DFT results

SnS, atomically thin sheet, +0.75% in-plane biaxial strain
functional: HSE03
electron affinity χ: 2.96 eV

B1 PbTe
functional: GW (G₀W₀@LDA)
calculated E_g^dir: 1.058 eV
experimental value: smallest direct gap 0.32 eV (rocksalt, 300 K)

In2GaAlO6 [#187], biaxial ε_∥ = +1.2%, (0001) plane
functional: PBE+D3(BJ)
volume per atom: 11.8 Å^3/atom

Cs2TlBiBr6 [#225]
functional: PET-OMAD-S+D3(BJ) (machine-learned potential)
volume per atom: 38.9 Å^3/atom

WP [#225], pressurized to 2.5 GPa
functional: PET-OMat-S (machine-learned potential)
enthalpy difference with respect to the WC-type structure: 779.6 meV/atom

LaLuAl2O6 [#164], pressurized to 3 GPa
functional: rev-vdW-DF2
calculated E_g^dir: 3.821 eV

ZnGeSe3, atomically thin sheet
functional: PBEsol+D3(BJ)
remark: doubtful
work function φ: 6.18 eV

NaAlSTe [Pmm2]
functional: MACE-MPA-0 (machine-learned potential)
volume per atom: 28.8 Å^3/atom

Heusler LiPd2Ge
functional: r²SCAN
a-axis length: 6.027 Å
theoretical density: 8.873 g/cm3
mean nearest-neighbour (NN) spacing: 2.610 Å
experimental value: a = 6.008 Å (Heusler L21, 300 K, powder XRD)

PdSe2O5 [#15], biaxial ε_∥ = -3%, (010) plane
functional: LDA
E_strain: 7.349 meV/atom
average of the two in-plane principal stresses (tension taken as positive): -3.350 GPa

Ga4Se3S [#156]
functional: PET-OMAD-S+D3(BJ) (machine-learned potential)
bulk modulus B_0: 38 GPa

Cd5HgSe5Te [P3m1]
functional: PET-OMat-S (machine-learned potential)
volume per atom: 31.1 Å^3/atom

PtNiCu2Al4 [#25]
functional: PET-OMat-S (machine-learned potential)
remark: without LO-TO splitting
ω_max(Γ): 328 cm-1

MgCaCl2Br2 [#8]
functional: PBE+D3(BJ)
formation energy from the elements: -2.12 eV per atom

ScBa2BiO6 [P4/mmm]
functional: MACE-MPA-0 (machine-learned potential)
volume per atom: 15.5 Å^3/atom

HT-LiCoO2, uniaxial strain ε = +4.5% along [0001]
functional: LDA
E_strain: 9.295 meV/atom
longitudinal stress in uniaxial tension (+) or compression (−): 8.635 GPa

In7NP3As3 [#44], biaxial ε_∥ = +1.5%, (001) plane
functional: GGA-PBEsol
volume per atom: 25.1 Å^3/atom

Ga2TeSe [P-6m2], -2% biaxial strain in the (0001) plane
functional: HSE06@PBE
calculated E_g^dir: 1.237 eV
experimental value: GaTe0.5Se0.5 (alloy, monoclinic, C2/m): band gap 1.8 eV (nanostructure, photoluminescence)

Sb4SSe3Te2, sheet
functional: GGA-PBE
electron affinity χ: 4.71 eV

Al2TaNbO8 [#30]
functional: GGA-PBEsol
remark: doubtful
electron effective mass: 0.98 m0

SiGe [#187], biaxial ε_∥ = -1.6%, (0001) plane
functional: LDA
remark: doubtful: the gap is so narrow that the bands may be crossed or inverted
calculated band gap E_g: 0.12 eV
experimental value: Si0.5Ge0.5 (alloy, amorphous): optical gap 1.45 eV (film, hydrogenated a-Si,Ge:H, about 50 at.% Ge, glow discharge, Tauc plot)

Pb2SnTiO6 [Amm2]
functional: RPBE
calculated E_g^dir: 2.081 eV

Ba2ZrSnO6 [#225], biaxial ε_∥ = +2%, (001) plane
functional: rigid-ion Morse (force field)
E_strain: 11.46 meV/atom
average of the two in-plane principal stresses (tension taken as positive): 6.089 GPa

PdMnSb [#216], lattice fixed to that of NiMnSb
functional: GGA-PBEsol
calculated band gap E_g: 0.00 eV

Ni3Fe [#139], uniaxial strain ε = -0.75% along [110]
functional: EAM (force field)
E_strain: 0.901 meV/atom
longitudinal stress in uniaxial tension (+) or compression (−): -3.766 GPa

WMoTe4 [#59]
functional: rVV10
remark: doubtful
hole effective mass m_h* harmonically averaged over directions: 1.420 m0

MoWS3Se [#6]
functional: LDA
remark: doubtful: it includes the strain energy of another functional's geometry
formation energy from the elements: -0.99 eV per atom

K2SnCl6 [#225]
functional: r²SCAN
electron effective mass: 0.41 m0

tetragonal BiOBr [P4/nmm], -0.75% uniaxial strain along [100]
functional: rev-vdW-DF2
electron effective mass: 0.40 m0

Pd3Ta [#139], lattice fixed to that of Pd3Cu
functional: GGA-PBEsol
mean nearest-neighbour (NN) spacing: 2.680 Å
mean distance between the tantalum site and the 12 closest atoms: 2.695 Å

Y2ScInN4 [#47]
functional: GGA-PBE
calculated band gap E_g: 0.65 eV

HfTiNbN3 [#107]
functional: GGA-PBEsol
calculated band gap E_g: 0.00 eV